Calculated properties

MgTlAlTe4 (I-4), on the lattice of MgInAlTe4
functional: r²SCAN
elastic stiffness coefficient c<sub>33</sub>: 39.45 GPa
elastic stiffness coefficient c<sub>44</sub>: 20.27 GPa
VRH Poisson's ratio: 0.271
polycrystalline longitudinal elastic wave velocity v<sub>l</sub>: 2.985 km/s
polycrystalline transverse sound velocity: 1.672 km/s
elastic-constant Debye temperature T<sub>D</sub>: 170.6 K

SrAuP (I-4m2, #119)
functional: r²SCAN
elastic stiffness coefficient c<sub>33</sub>: 149.4 GPa
elastic stiffness coefficient c<sub>44</sub>: 28.67 GPa
VRH Poisson's ratio: 0.294
polycrystalline longitudinal elastic wave velocity v<sub>l</sub>: 3.964 km/s
polycrystalline transverse sound velocity: 2.140 km/s
elastic-constant Debye temperature T<sub>D</sub>: 249.1 K

Ta<sub>4</sub>MgC<sub>2</sub>As (P-6m2, #187)
functional: GGA-PBEsol
elastic stiffness coefficient c<sub>33</sub>: 260.3 GPa
elastic stiffness coefficient c<sub>44</sub>: 121.1 GPa
VRH Poisson's ratio: 0.232
polycrystalline longitudinal elastic wave velocity v<sub>l</sub>: 5.099 km/s
polycrystalline transverse sound velocity: 3.012 km/s
elastic-constant Debye temperature T<sub>D</sub>: 405.2 K

CO<sub>2</sub> (carbon dioxide) (P4<sub>2</sub>/mnm, #136), under an applied pressure of 4 GPa
functional: optB88-vdW
elastic stiffness coefficient c<sub>33</sub>: 49.39 GPa
elastic stiffness coefficient c<sub>44</sub>: 19.83 GPa
VRH Poisson's ratio: 0.354
experimental value: CO2 (Pa-3) at ambient pressure: Poisson's ratio = 0.26 (80 K)

BaPdP (P6<sub>3</sub>/mmc, #194)
functional: GGA-PBEsol
elastic stiffness coefficient c<sub>33</sub>: 109.2 GPa
elastic stiffness coefficient c<sub>44</sub>: 29.72 GPa
VRH Poisson's ratio: 0.324
polycrystalline longitudinal elastic wave velocity v<sub>l</sub>: 4.269 km/s
polycrystalline transverse sound velocity: 2.180 km/s
elastic-constant Debye temperature T<sub>D</sub>: 253.4 K

Pd5GeP (P4/mmm), on the lattice of Pd5SnP
functional: GGA-PBEsol
elastic stiffness coefficient c<sub>33</sub>: 208.0 GPa
elastic stiffness coefficient c<sub>44</sub>: 38.56 GPa
VRH Poisson's ratio: 0.363
polycrystalline longitudinal elastic wave velocity v<sub>l</sub>: 4.558 km/s
polycrystalline transverse sound velocity: 2.113 km/s
elastic-constant Debye temperature T<sub>D</sub>: 285.6 K

Ba<sub>2</sub>NbO<sub>4</sub> (I4/mmm, #139)
functional: GGA-PBEsol
elastic stiffness coefficient c<sub>33</sub>: 204.8 GPa
elastic stiffness coefficient c<sub>44</sub>: 39.62 GPa
VRH Poisson's ratio: 0.308
polycrystalline longitudinal elastic wave velocity v<sub>l</sub>: 5.483 km/s
polycrystalline transverse sound velocity: 2.887 km/s
elastic-constant Debye temperature T<sub>D</sub>: 383.9 K

V2AuAl (I4/mmm)
functional: GGA-PBEsol
elastic stiffness coefficient c<sub>33</sub>: 312.0 GPa
elastic stiffness coefficient c<sub>44</sub>: 124.5 GPa
VRH Poisson's ratio: 0.361

Nb3Ru4Cu (I4/mmm)
functional: GGA-PBEsol
elastic stiffness coefficient c<sub>33</sub>: 372.7 GPa
elastic stiffness coefficient c<sub>44</sub>: 105.3 GPa
VRH Poisson's ratio: 0.325
polycrystalline longitudinal elastic wave velocity v<sub>l</sub>: 6.059 km/s
polycrystalline transverse sound velocity: 3.088 km/s
elastic-constant Debye temperature T<sub>D</sub>: 420.1 K

TaCr<sub>3</sub>Al<sub>2</sub>C<sub>2</sub> (P3m1, #156)
functional: GGA-PBEsol
elastic stiffness coefficient c<sub>33</sub>: 352.4 GPa
elastic stiffness coefficient c<sub>44</sub>: 147.8 GPa
VRH Poisson's ratio: 0.218
polycrystalline longitudinal elastic wave velocity v<sub>l</sub>: 7.187 km/s
polycrystalline transverse sound velocity: 4.314 km/s
elastic-constant Debye temperature T<sub>D</sub>: 626.0 K

ZnCN<sub>2</sub> (zinc cyanamide) (P6<sub>3</sub>/mmc, #194)
functional: r²SCAN
elastic stiffness coefficient c<sub>33</sub>: 424.9 GPa
elastic stiffness coefficient c<sub>44</sub>: 7.50 GPa
VRH Poisson's ratio: 0.388

Ag3InSn2 (P6/mmm)
functional: r²SCAN
elastic stiffness coefficient c<sub>33</sub>: 85.17 GPa
elastic stiffness coefficient c<sub>44</sub>: 9.73 GPa
VRH Poisson's ratio: 0.388
polycrystalline longitudinal elastic wave velocity v<sub>l</sub>: 3.273 km/s
polycrystalline transverse sound velocity: 1.401 km/s
elastic-constant Debye temperature T<sub>D</sub>: 164.0 K

Zr<sub>3</sub>TiC<sub>2</sub>Sn<sub>2</sub> (P3m1, #156)
functional: HSE
elastic stiffness coefficient c<sub>33</sub>: 254.2 GPa
elastic stiffness coefficient c<sub>44</sub>: 102.9 GPa
VRH Poisson's ratio: 0.239
polycrystalline longitudinal elastic wave velocity v<sub>l</sub>: 6.059 km/s
polycrystalline transverse sound velocity: 3.550 km/s
elastic-constant Debye temperature T<sub>D</sub>: 455.3 K

W<sub>3</sub>Co<sub>2</sub>Al<sub>3</sub> (P-62m, #189)
functional: r²SCAN
elastic stiffness coefficient c<sub>33</sub>: 431.2 GPa
elastic stiffness coefficient c<sub>44</sub>: 95.59 GPa
VRH Poisson's ratio: 0.350
polycrystalline longitudinal elastic wave velocity v<sub>l</sub>: 5.239 km/s
polycrystalline transverse sound velocity: 2.516 km/s
elastic-constant Debye temperature T<sub>D</sub>: 347.3 K

CdScPS (R3m, #160), lattice parameters set to CdInPS values
functional: HSE
elastic stiffness coefficient c<sub>33</sub>: 101.9 GPa
elastic stiffness coefficient c<sub>44</sub>: 11.83 GPa
VRH Poisson's ratio: 0.393
polycrystalline longitudinal elastic wave velocity v<sub>l</sub>: 4.823 km/s
polycrystalline transverse sound velocity: 2.028 km/s
elastic-constant Debye temperature T<sub>D</sub>: 231.6 K

CuTa2Sb3 (P-4m2)
functional: r²SCAN
elastic stiffness coefficient c<sub>33</sub>: 257.7 GPa
elastic stiffness coefficient c<sub>44</sub>: 83.14 GPa
VRH Poisson's ratio: 0.256
polycrystalline longitudinal elastic wave velocity v<sub>l</sub>: 4.670 km/s
polycrystalline transverse sound velocity: 2.675 km/s
elastic-constant Debye temperature T<sub>D</sub>: 327.8 K

Zr2RuNiBi2 (I-42d)
functional: GGA-PBEsol
elastic stiffness coefficient c<sub>33</sub>: 221.8 GPa
elastic stiffness coefficient c<sub>44</sub>: 54.29 GPa
VRH Poisson's ratio: 0.300
polycrystalline longitudinal elastic wave velocity v<sub>l</sub>: 4.539 km/s
polycrystalline transverse sound velocity: 2.426 km/s
elastic-constant Debye temperature T<sub>D</sub>: 294.0 K

BaMgAuSi<sub>2</sub> (I-4m2, #119)
functional: GGA-PBEsol
elastic stiffness coefficient c<sub>33</sub>: 131.0 GPa
elastic stiffness coefficient c<sub>44</sub>: 62.02 GPa
VRH Poisson's ratio: 0.222
polycrystalline longitudinal elastic wave velocity v<sub>l</sub>: 4.605 km/s
polycrystalline transverse sound velocity: 2.753 km/s
elastic-constant Debye temperature T<sub>D</sub>: 326.5 K

COSe (R3m)
functional: HSE06+D3
elastic stiffness coefficient c<sub>33</sub>: 21.65 GPa
elastic stiffness coefficient c<sub>44</sub>: 1.47 GPa
VRH Poisson's ratio: 0.258

BI3 (P63/m), at 8 GPa
functional: r2SCAN+D3(BJ)
elastic stiffness coefficient c<sub>33</sub>: 74.38 GPa
elastic stiffness coefficient c<sub>44</sub>: 17.07 GPa
VRH Poisson's ratio: 0.279

RuRhCo<sub>2</sub>Al<sub>4</sub> (I4/mmm, #139)
functional: r²SCAN
elastic stiffness coefficient c<sub>33</sub>: 379.5 GPa
elastic stiffness coefficient c<sub>44</sub>: 141.5 GPa
VRH Poisson's ratio: 0.231
polycrystalline longitudinal elastic wave velocity v<sub>l</sub>: 7.306 km/s
polycrystalline transverse sound velocity: 4.320 km/s
elastic-constant Debye temperature T<sub>D</sub>: 617.4 K

SrBa<sub>3</sub>Au<sub>4</sub> (P3m1, #156)
functional: HSE
elastic stiffness coefficient c<sub>33</sub>: 18.21 GPa
elastic stiffness coefficient c<sub>44</sub>: 3.89 GPa
VRH Poisson's ratio: 0.349
polycrystalline longitudinal elastic wave velocity v<sub>l</sub>: 2.073 km/s
polycrystalline transverse sound velocity: 0.998 km/s
elastic-constant Debye temperature T<sub>D</sub>: 97.09 K

ZrCu<sub>4</sub>Al<sub>8</sub> (I4/mmm, #139)
functional: rVV10
elastic stiffness coefficient c<sub>33</sub>: 198.8 GPa
elastic stiffness coefficient c<sub>44</sub>: 47.62 GPa
VRH Poisson's ratio: 0.284
polycrystalline longitudinal elastic wave velocity v<sub>l</sub>: 6.216 km/s
polycrystalline transverse sound velocity: 3.416 km/s
elastic-constant Debye temperature T<sub>D</sub>: 460.9 K

Nb<sub>3</sub>In (P4/mmm, #123)
functional: HSE
elastic stiffness coefficient c<sub>33</sub>: 198.6 GPa
elastic stiffness coefficient c<sub>44</sub>: 70.49 GPa
VRH Poisson's ratio: 0.310
polycrystalline longitudinal elastic wave velocity v<sub>l</sub>: 5.272 km/s
polycrystalline transverse sound velocity: 2.766 km/s
elastic-constant Debye temperature T<sub>D</sub>: 347.1 K